DFT results

[EAM (force field)] ZrAg₅ intermetallic in C2/m: Voigt–Reuss–Hill shear modulus = 23.35 GPa, Young's modulus E in the Hill approximation = 64.77 GPa, Poisson's ratio from the Hill-averaged bulk and shear moduli = 0.387, isotropic aggregate VP = 3.618 km/s, S-wave velocity of the polycrystalline material = 1.554 km/s, Debye temperature from elastic constants = 199.3 K
[r2SCAN] SrCa4S5 in C2/m, (010) surface, 8.1 Å film: surface energy γ = 0.98 J/m2
[r2SCAN] La₃NPBi(010) slab in P2₁/m, film thickness 8.6 Å: calculated bandgap energy = 0.81 eV
[PBEsol] LaPtAl intermetallic in Pnma, iridium at the platinum position (Ir(Pt)), on 1 of 8 sublattice sites: substitutional energy = 0.59 eV
[Stillinger-Weber (force field)] Hg₃Zn₂Te₅ (mercury zinc telluride) in I4̄m2, (100) face, film thickness 8.9 Å: surface energy γ = 0.52 J/m2
[mBEEF] Ga₂Sn₂Bi intermetallic in I4/mmm, neutral bismuth vacancy (V(Bi)), 25-atom host supercell: D(E) averaged from about 0.4 eV below to about 0.4 eV above EF = 0.488 states/eV per atom
[EAM (force field)] NiCu3Al3 in R3m (remark: doubtful: it relaxed to a cell whose proportions differ from the given one's by over 8%): Voigt–Reuss–Hill shear modulus = 24.82 GPa, Young's modulus E in the Hill approximation = 67.78 GPa, stiffness matrix element C11 = 124.5 GPa, stiffness matrix element C12 = 64.12 GPa, stiffness matrix element C13 = 58.06 GPa, stiffness matrix element C33 = 147.4 GPa
[PET-MAD-S 1.6 (machine-learned potential)] Na₂LiTeF in P4/mmm: incompressibility = 37 GPa
[r2SCAN] LaZnNiGe₂ (lanthanum zinc nickel germanide) in I4̄m2: D(E) averaged from about 0.2 eV below to about 0.2 eV above EF = 0.285 states/eV per atom
[HSE12s] Co2AuTe4 in I41/amd, neutral O interstitial, 28-atom cell: D(E) averaged from about 0.4 eV below to about 0.4 eV above EF = 0.249 states/eV per atom
[mBEEF] TiSiO₄ (titanium orthosilicate) in P6₃mc, neutral copper in an interstitial position (Cuᵢ), 36-atom host supercell, chemical potentials taken from the elemental phases (remark: doubtful: it includes the strain energy of another functional's geometry): defect formation energy = 3.21 eV
[r2SCAN] Y₈CTe₃S₃ in R3̄m, selenium at the sulfur position (Se(S)), on 1 of 6 sublattice sites: lattice parameter a = 8.028 angstrom, c lattice constant = 20.98 angstrom, ⟨dNN⟩ (dopant site, 6-fold coordination) = 2.827 angstrom, relative variation of the volume per atom = 1.007 %
[HISS] KNaCu₂Te₂ (potassium sodium copper telluride) in P3̄m1, (112̄0) face, film thickness 6.6 Å: calculated direct gap Eg,dir = 2.797 eV
[HSE06] Rb₄KI₅ (rubidium potassium iodide) in I4/mmm: formation energy from the elements = -1.71 eV per atom
[HISS] Ta₈Cr intermetallic in I4/mmm, neutral tantalum vacancy (V(Ta)) (8-fold site), 27-atom host supercell: D(E) averaged from about 0.4 eV below to about 0.4 eV above EF = 0.933 states/eV per atom
[r2SCAN] InGa₄As₄Sb in Imm2, tellurium at the antimony position (Te(Sb)), on 1 of 5 sublattice sites: lattice parameter a = 4.148 angstrom, b = 4.133 angstrom, c lattice constant = 29.46 angstrom, ⟨dNN⟩ (dopant site, 4-fold coordination) = 2.711 angstrom, relative variation of the volume per atom = 0.909 %
[PBEsol+DMFT] δ-Al₃Ni₂ in P3̄m1: maximum dynamically screened moment of a d shell in the paramagnetic state = 0.024 μB, maximum short-time (τ = 0) d-shell moment = 0.937 μB, m*/m_band = 1.101
[r2SCAN] L12 MnPd₃(111) slab in Pm3̄m, film thickness 11.1 Å: net magnetization = 1.26 Bohr magnetons per atom
[PBEsol] MnSbS₂Cl(010) slab in Pnma, film thickness 3.8 Å (remark: not the ground state): VBM depth below vacuum = 5.42 eV
[r2SCAN+rVV10] Cs₆BiSbTe₆ in R3m (remark: doubtful: it includes the strain energy of another functional's geometry): enthalpy of mixing ΔH_mix from the R3m end members Cs₃SbTe₃ and Cs₃BiTe₃ = 0.684 meV/atom
[vdW-DF2] Ag₂Te₂Se(100) slab in C2/m, film thickness 6.9 Å: D(E) averaged from about 0.2 eV below to about 0.2 eV above EF = 0.655 states/eV per atom
[r2SCAN] PtCoO2 in R-3m, Li substituting for Co, 1 in 7: substitutional energy = -0.60 eV
[HSEsol] Fe₄Co intermetallic in Fmmm, (001) face, film thickness 9.9 Å: electron work function = 5.02 eV
[PBEsol] Co (cobalt) in P6/mmm, (0001) face, film thickness 4.0 Å: electron work function = 4.96 eV [expt.: Co (hcp, P63/mmc): work function 5.1 eV ((0001) face, 300 K, photoemission)]